Simulation summary

- Cs2RbSbF6 (space group R3, No. 146): PET-MAD-S 1.6 (machine-learned potential) G_Hill 6.41 GPa, polycrystalline Young's modulus (Hill) 17.79 GPa, elastic modulus C11 40.34 GPa, elastic modulus C12 26.98 GPa, elastic modulus C13 16.80 GPa, elastic modulus C33 36.95 GPa
- B4N3As (space group P3m1, No. 156), +2.4% biaxial strain in the (0001) plane: BLYP V/N 8.4 A^3/atom
- PdAuAgIn (space group I-4m2, No. 119): MACE-MPA-0 (machine-learned potential) lowest zone-centre optic mode frequency (negative when imaginary) 75.34 1/cm
- LaCuGa2Al4 (space group P4/mmm, No. 123), on the lattice of LaAuGa2Al4: PBEsol electrical resistivity at 300 K 24.1 μΩ·cm
- barium zirconate (BaZrO3) (space group I4/mcm, No. 140), -1.5% biaxial strain in the (001) plane: DSH calculated direct gap E_g,dir 6.118 eV; vs experiment: unstrained BaZrO3 (cubic perovskite, Pm-3m): smallest direct gap = 4.86 eV (UV-visible transmittance)
- Y2PdAg (space group P4/mmm, No. 123): BLYP+U V/N 24.0 A^3/atom
- K2Au2SeS3 (space group Amm2, No. 38): PBEsol incompressibility 26 GPa
- 2H-tungsten diselenide (space group P6_3/mmc, No. 194): LDA V/N 19.5 A^3/atom; vs experiment: volume = 20.15 Å³/atom (diffraction)
- Zn5SeTe4 (space group Imm2): PBEsol+D3(BJ) ΔE_f -0.20 eV per atom
- PtCoNi2Si2 (space group P4mm, No. 99), on the lattice of PtPdNi2Si2: PET-OMat-S (machine-learned potential) (remark: without LO-TO splitting) highest-frequency Γ mode without LO–TO splitting 440 1/cm
- InAl (space group Cmcm, No. 63): PBEsol (remark: doubtful) DOS within ~0.2 eV of E_F 0.396 states/eV per atom
- Cu2In4SbAsTe4 (space group C222, No. 21): HSE06 V/N 31.0 A^3/atom
- SrAgSn (space group P6_3/mmc, No. 194): HSE06 (remark: doubtful) DOS within ~0.2 eV of E_F 0.356 states/eV per atom
- BeHg3S2Se2 (space group Fmm2, No. 42), +2% biaxial strain in the (001) plane: HSE06 lowest zone-centre optic mode frequency (negative when imaginary) 27.39 1/cm
- WPt2 (space group Immm), +2% biaxial strain in the (001) plane: r²SCAN V/N 15.6 A^3/atom
- strontium orthosilicate (Sr2SiO4) (space group P2_1/m, No. 11): MS-B86bl ΔE_f -2.89 eV per atom; vs experiment: Sr2SiO4 (phase not stated): formation enthalpy = -2305 kJ/mol
- SrLaZnIn (space group F-43m, No. 216): AM05 ΔE_f -0.31 eV per atom
- NbV2MoB4 (space group Amm2, No. 38): PBEsol DOS within ~0.2 eV of E_F 0.387 states/eV per atom, G_Hill 222.5 GPa, polycrystalline Young's modulus (Hill) 533.0 GPa, Poisson's ratio ν_H in the Hill approximation 0.198, longitudinal sound velocity v_l (polycrystalline) 9.141 km s⁻¹, v_t (polycrystal) 5.610 km s⁻¹
- niobium (Nb), +2% biaxial strain in the (001) plane: r²SCAN density 8.438 g/cm^3, mean NN distance 2.876 Å, shortest Nb nearest-neighbour distance 2.876 Å, d_max from Nb to its first coordination shell 2.876 Å, strain component in the direction normal to (001) -2.381 %; vs experiment: unstrained Nb (bc cubic, Im-3m): density = 8.57 g/cm³ (293 K)
- Co2ZrGe2 (space group I4/mmm, No. 139), -0.8% biaxial strain in the (110) plane: HSE06 calculated energy band gap 0.00 eV
- Ca2Cu2Sn (space group Cmmm, No. 65), on the lattice of Y2Cu2Sn: PET-OMat-S (machine-learned potential) (remark: without LO-TO splitting) highest-frequency Γ mode without LO–TO splitting 209 1/cm
- rhombohedral boron nitride, +1% uniaxial strain along [11-20]: r²SCAN+rVV10 (remark: doubtful) κ_L along the c axis at room temperature 12.01 W/m-K; vs experiment: unstrained BN (hexagonal, P63/mmc): thermal conductivity = 3 W/(m K) (along c, approximate value)
- hafnium lead carbide MAX phase: HSE06 V/N 17.9 A^3/atom
- ZnNbPt2 (space group P4/mmm, No. 123): PET-OMAD-S (machine-learned potential) G_Hill 80.67 GPa, polycrystalline Young's modulus (Hill) 213.2 GPa, elastic modulus C11 311.2 GPa, elastic modulus C12 111.5 GPa, elastic modulus C13 169.9 GPa, elastic modulus C33 266.6 GPa